First-principles data

GaAlNP (R3m), at 2.5 gigapascals by PET-MAD-S 1.6 (machine-learned potential) (remark: without LO-TO splitting) → highest Γ-point phonon frequency 696 cm⁻¹
BaLaTi₂O₆ (Fm-3m) by DFT-LDA (remark: without LO-TO splitting) → highest Γ-point phonon frequency 767 cm⁻¹
InLiO (P4/mmm), -2.25% isotropic strain within the (001) plane by SevenNet-l3i5 (machine-learned potential) (remark: without LO-TO splitting) → highest Γ-point phonon frequency 473 cm⁻¹
AuCu3-type YIn₃ by GGA-PBE (remark: without LO-TO splitting) → highest Γ-point phonon frequency 156 cm⁻¹
hexagonal InN by MACE-MPA-0 (machine-learned potential) (remark: without LO-TO splitting) → highest Γ-point phonon frequency 550 cm⁻¹; vs expt.: InN (F-43m): highest zone-centre phonon = 457 cm⁻¹ (film, Raman scattering)
rock-salt ZnO (Fm-3m) by GGA-PBEsol (remark: without LO-TO splitting) → highest Γ-point phonon frequency 236 cm⁻¹; vs expt.: ZnO (P63mc): highest zone-centre phonon = 552 cm⁻¹ (the silent B1 mode, at 10 K, by inelastic neutron scattering, on a single crystal)
CsO (Immm), at 4 gigapascals by PET-MAD-S 1.6 (machine-learned potential) (remark: without LO-TO splitting) → highest Γ-point phonon frequency 863 cm⁻¹; vs expt.: CsO (Immm) at ambient pressure: highest zone-centre phonon = 742.5 cm⁻¹ (powder, Raman)
Ba₂FeTaO₆ (P4/mmm) by PET-OMat-S (machine-learned potential) (remark: not the ground state; without LO-TO splitting) → highest Γ-point phonon frequency 690 cm⁻¹
Ta2O5 (Cmmm), +2.25% biaxial strain in the (001) plane, other dimensions held by GGA-PBE (remark: without LO-TO splitting) → highest Γ-point phonon frequency 742 cm⁻¹
ZrO2 (P42/nmc), +1% uniaxial strain along [110] by PET-OMat-S (machine-learned potential) (remark: without LO-TO splitting) → highest Γ-point phonon frequency 613 cm⁻¹; vs expt.: unstrained ZrO2 (tetragonal, P42/nmc): highest zone-centre phonon = 648 cm⁻¹ (powder, Raman spectroscopy)
Sr2SnPbO6 (Pmm2) by SevenNet-0 (machine-learned potential) (remark: without LO-TO splitting) → highest Γ-point phonon frequency 662 cm⁻¹
ZrTe₂I₂, 2D sheet by r²SCAN (remark: without LO-TO splitting) → highest Γ-point phonon frequency 235 cm⁻¹
TiMoS₄ (P-6m2) by DFT-LDA (remark: without LO-TO splitting) → highest Γ-point phonon frequency 445 cm⁻¹
Pt₆TeSe₅ (R32) by MACE-MPA-0 (machine-learned potential) (remark: without LO-TO splitting) → highest Γ-point phonon frequency 179 cm⁻¹
NiAg (R-3m) by PET-OMat-S (machine-learned potential) (remark: without LO-TO splitting) → highest Γ-point phonon frequency 236 cm⁻¹
BiSbTe3, sheet, +3.2% biaxial strain in its plane by DFT-LDA (remark: without LO-TO splitting) → highest Γ-point phonon frequency 159 cm⁻¹
TiSi₃O₈ (Cmmm) by GGA-PBEsol (remark: without LO-TO splitting) → highest Γ-point phonon frequency 896 cm⁻¹
TaRu₃C₄ (Cmmm) by PET-OMAD-S (machine-learned potential) (remark: without LO-TO splitting) → highest Γ-point phonon frequency 679 cm⁻¹
orthorhombic tridymite (SiO2) (C2221), +1% biaxial strain in the (001) plane by non-SCC DFTB (tight binding) (remark: without LO-TO splitting) → highest Γ-point phonon frequency 1242 cm⁻¹; vs expt.: unstrained SiO2 (rutile (stishovite), P42/mnm): highest zone-centre phonon = 967 cm⁻¹ (Raman scattering)
CuAlTe₂ (P3m1), +1% isotropic strain within the (0001) plane by GGA-PBEsol (remark: without LO-TO splitting) → highest Γ-point phonon frequency 354 cm⁻¹
Al₄TeSeS₂, 2D sheet by SevenNet-l3i5 (machine-learned potential) (remark: without LO-TO splitting) → highest Γ-point phonon frequency 512 cm⁻¹
ScInN₂ (R-3m), ε_biax = -2.4% in the (0001) plane, all other strains zero by GGA-PBEsol (remark: without LO-TO splitting) → highest Γ-point phonon frequency 621 cm⁻¹
W₃Mo₂Si₁₀ (C2/m) by PET-OMAD-S (machine-learned potential) (remark: without LO-TO splitting) → highest Γ-point phonon frequency 427 cm⁻¹
MoSTe (R3m), +2.4% isotropic strain within the (0001) plane by SevenNet-0+D3(BJ) (machine-learned potential) (remark: without LO-TO splitting) → highest Γ-point phonon frequency 342 cm⁻¹